Within r²SCAN, LiYPdSi (F-43m) is found to have a calculated band gap of 0.61 eV.

Within HSE06, NaCd2InSe3S (Cm) is found to have a calculated band gap of 2.02 eV.

Within WC, TaPd2 (Immm) is found to have a calculated band gap of 0.00 eV.

TaS2 (P-3m1) (keeping the TaSe2 lattice) was studied in r2SCAN+D3(BJ), where its calculated band gap equals 0.00 eV.

Within r²SCAN, ordered GeS0.5Se0.25Te0.25 (I-4m2) (P = 1.5 GPa) is found to have a calculated band gap of 0.00 eV.

ordered InP0.75Sb0.25 (Amm2) was studied in MN15 (remark: doubtful: the run may have ended in a false, metastable or unconverged electronic or spin state), where its calculated band gap equals 0.41 eV.

Li2AlIrO4 (P2/m) (under biaxial strain of +2% in the (100) plane) was studied in DSH, where its calculated band gap equals 4.95 eV.

Within HSE06, SrCa2Mg6N6 (P-31m) is found to have a calculated band gap of 3.10 eV.

Within WC, NbGaF6 (P312) is found to have a calculated band gap of 3.20 eV.

Within HSEsol, CGe8Si3 (P3m1) is found to have a calculated band gap of 0.00 eV.

Au3NbSe4 (P-43m) was studied in PBEsol+DMFT, where its calculated band gap equals 0.71 eV.

Within PBEsol+DMFT, WVSe2Te2 (P3m1) is found to have a calculated band gap of 0.00 eV.

Ti2Co3NiAl6 (I4mm) (P = 3 GPa) was studied in HSE06, where its calculated band gap equals 0.00 eV.

Within HSE06, GaAl2N3 (Imm2) (at 12 GPa) is found to have a calculated band gap of 4.58 eV. In experiments on GaAl2N3 (alloy, P63mc), the band gap is 4.87 eV (film, optical transmittance and reflectance).

Hf2Ti2CN (Cmmm) was studied in PBEsol+DMFT, where its calculated band gap equals 0.00 eV.

Within HSE06, TaPt3 (Fmmm) is found to have a calculated band gap of 0.00 eV.